Compound & Space group & System & Method & Remark & Mean atomic volume [A^3/atom] & experimental value \\
\hline
LiLuS₂ (lithium lutetium sulfide) & I4₁/amd, tetragonal & - & GGA-PBEsol & - & 18.8 & - \\
MgZn₂Ir intermetallic & Fm-3m, cubic & - & optB88-vdW & - & 15.0 & - \\
Li₂CdSnTe₄ (lithium cadmium tin telluride) & I-4, tetragonal & - & HSE & - & 33.2 & - \\
Hf₃Cu₂Ag intermetallic & Cmm2, orthorhombic & - & r²SCAN & - & 17.6 & - \\
NbPt & P4/mmm & - & MS2 & - & 15.9 & - \\
ordered ScAgAl₀.₅In₀.₅ & Pm, monoclinic & - & HISS & - & 20.0 & - \\
Ti2Pt & I4/mmm & - & DFT-LDA & - & 15.1 & - \\
MgHf2Sn & P4/mmm & - & vdW-DF-C09 & - & 20.8 & - \\
PdAuIn₂ intermetallic & P4/mmm, tetragonal & - & vdW-DF3-opt2 & - & 18.9 & - \\
Be2Mg2SeTe3 & R3m & - & r²SCAN & - & 26.2 & - \\
SrThBr₆ (strontium thorium bromide) & C2/m, monoclinic & - & rVV10 & - & 37.4 & - \\
Sn₄S₃O₃ & Cm, monoclinic & - & r2SCAN+rVV10 & - & 20.9 & - \\
SbAsS2F2 & Pmn21 & - & r2SCAN+rVV10 & - & 17.5 & - \\
La₄Pt₂Zn₃Ag₃ intermetallic & Fmm2, orthorhombic & - & GGA-PBEsol & - & 22.5 & - \\
ordered BeZnS₀.₅Te₁.₅ & P-4m2, tetragonal & - & MS0 & - & 23.0 & - \\
CdMoF₆ (cadmium molybdenum fluoride) & R-3, rhombohedral & - & HSE & doubtful: it relaxed to a cell whose proportions differ from the given one's by over 8% & 16.7 & - \\
TaMoN & P4/nmm & - & HSE & - & 12.2 & volume 12.34 Å³/atom (diffraction) \\
HfCoNiSi₃ (hafnium cobalt nickel silicide) & R3m, rhombohedral & under 8 GPa pressure & GGA-PBEsol & - & 13.7 & - \\
CaPd5Si & P4/mmm & - & SevenNet-l3i5 (machine-learned potential) & - & 16.9 & - \\
HfZr₅In₃N₃ (hafnium zirconium indium nitride) & Cm, monoclinic & - & HSEsol & - & 16.9 & - \\
ordered PbSe₀.₅Te₀.₅ & P3m1, trigonal & under 0.5 GPa pressure & HSE & - & 39.0 & - \\
AgAlSnSe₄ (silver aluminum tin selenide) & I-4, tetragonal & - & PBEsol+D3(BJ) & - & 24.8 & - \\
Heusler TiNi₂Ga & Fm-3m, cubic & - & MS-B86bl & - & 12.5 & volume 12.71 Å³/atom (diffraction) \\
MgSiP₂ & Cm, monoclinic & - & DFT-LDA & - & 20.7 & MgSiP2 (I-42d): volume 20.65 Å³/atom (diffraction) \\